First-principles data

Crystal, Space group, System, Theory, Remark, Result, expt.
Sn2GaN, "P63/mmc, No. 194", -, PET-OMAD-S (machine-learned potential), -, compression modulus 60 GPa, -
CdO, "P42/mnm, No. 136", -, BLYP, -, lowest ω_opt(Γ) (< 0 if imaginary) 33.56 1/cm, -
CSiO4, Cmmm, -, PBEsol, -, directional harmonic mean hole mass ⟨1/mh*⟩⁻¹ 1.540 m_0, -
ordered Cd0.5Hg0.5S0.5Se0.5, "P3m1, No. 156", -0.8% [0001] uniaxial strain, Stillinger-Weber (force field), without LO-TO splitting, maximum zone-center phonon frequency (no LO-TO splitting) 346 1/cm, -
NiSi2, Fm-3m, -2% uniaxial strain along [111], LDA, -, lowest ω_opt(Γ) (< 0 if imaginary) 312.6 1/cm, -
ScLiBa2O4, "P4/mmm, No. 123", -, SevenNet-0 (machine-learned potential), -, volume per atom 17.7 Å³/atom, -
wurtzite ZnSe, "P63mc, No. 186", "ε_biax = +3% in the (0001) plane, all other strains zero", vdW-DF-cx, -, lowest ω_opt(Γ) (< 0 if imaginary) 43.55 1/cm, -
ordered K0.5Li0.5HS, "P-4m2, No. 115", -, PBEsol, -, average electron effective mass 0.47 m_0, -
ordered W0.75Mo0.25S0.5Se1.5, "P3m1, No. 156", (0001) plane strained biaxially by -1.6%, GFN1-xTB (tight binding), -, strain energy per atom 5.993 meV per atom; average of the two in-plane principal stresses (tension taken as positive) -3.346 GPa, -
WHfLi2O6, "R3, No. 146", -, SevenNet-0 (machine-learned potential), -, lowest ω_opt(Γ) (< 0 if imaginary) 130.3 1/cm, -
columbite TiO2, -, (010) plane strained biaxially by -3%, PBE, -, "lowest ω_opt(Γ) (< 0 if imaginary) 152.9 1/cm; orientationally averaged electronic relative permittivity εr,∞ 7.245; n∞ (orientational average) 2.692", "unstrained TiO2 (phase not stated): refractive index 2.586; unstrained TiO2 (rutile, P42/mnm): electronic permittivity 7.33 (low temperature)"
MgZnO2, P-4m2, +5.4% shear strain between [100] and [001], LDA, -, static εr 7.1, -
Zr2HfN3, "P2/m, No. 10", -, PBE, -, Debye temperature ΘD from the average sound velocity 577.7 K, -
TiGeO4, "Pnc2, No. 30", fixed SnGeO4 cell, r2SCAN, -, calculated energy band gap 2.48 eV, -
NbP, "P63/mmc, No. 194", -, PBEsol, -, volume per atom 15.5 Å³/atom, -
Pb2Ca, "P63/mmc, No. 194", -, optB88-vdW, -, DOS within ~0.4 eV of EF 0.448 states/eV per atom; max. Γ phonon freq. (computed cell) 159.5 1/cm, -
SnGe2Te3, "P-3m1, No. 164", +3% [11-20] uniaxial strain, PET-OMat-S (machine-learned potential), -, volume per atom 29.2 Å³/atom, -
tetragonal TiH2, -, -, MACE-MPA-0 (machine-learned potential), doubtful: it relaxed to a cell whose proportions differ from the given one's by over 8%, lowest ω_opt(Γ) (< 0 if imaginary) 1049 1/cm, -
InGaN2, Cm, +3% uniaxial strain along [100], PBE, doubtful: the gap is so narrow that the bands may be inverted, directional harmonic mean hole mass ⟨1/mh*⟩⁻¹ 0.095 m_0, -
cassiterite (SnO2), -, -, rigid-ion Morse (force field), -, volume per atom 12.0 Å³/atom, volume 11.97 Å³/atom (diffraction)
Sn5Si9, R3m, -1.2% uniaxial strain along [11-20], PET-OMAD-S (machine-learned potential), -, strain energy per atom 0.986 meV per atom; uniaxial stress σ (positive in tension) -1.050 GPa, -
MnTiSr2O6, "P4/mmm, No. 123", -, PBE, not the ground state, largest atomic spin magnetic moment 2.575 μB, -
NiPtTe2, "P-3m1, No. 164", +1.5% [1-100] uniaxial strain, PET-OMat-S (machine-learned potential), -, strain energy per atom 1.062 meV per atom; uniaxial stress σ (positive in tension) 1.064 GPa, -
AlGa2P3, "Imm2, No. 44", -, PBEsol, -, static εr 11.9, -
MnCrAs2, "P-3m1, No. 164", -, AM05, -, DOS within ~0.2 eV of EF 0.677 states/eV per atom; mean Fermi velocity ⟨vF⟩ 3.399 10⁵ m/s; spin polarization ratio near the Fermi energy 8.32 %; largest atomic spin magnetic moment 2.780 μB, -
V3Mo2B, P4132, -, PBE, -, largest atomic spin magnetic moment 0.000 μB, -
Na2H2OSe, "Pm, No. 6", -, vdW-DF-C09, -, E_f -1.03 eV per atom, -
Au2SnPr2, "P4/mbm, No. 127", -, PBEsol, -, DOS within ~0.2 eV of EF 3.122 states/eV per atom; spin polarization ratio near the Fermi energy 82.38 %; largest atomic spin magnetic moment 2.014 μB, -
HfAg5Sn2, Pmm2, +1% biaxial strain in the (100) plane, r2SCAN, -, DOS within ~0.2 eV of EF 0.366 states/eV per atom; strain energy per atom 1.454 meV per atom; average of the two in-plane principal stresses (tension taken as positive) 1.254 GPa, -
Zn2NBr, -, "2D sheet, biaxial in-plane strain ε = -1%", PBEsol+SOC, doubtful, ionization potential (IP) 4.23 eV, -
MgPbSe2, "P3m1, No. 156", -, PBE, -, E_f -0.78 eV per atom, -
ScNbO4, P-4m2, at 20 GPa, BLYP, -, volume per atom 10.1 Å³/atom, -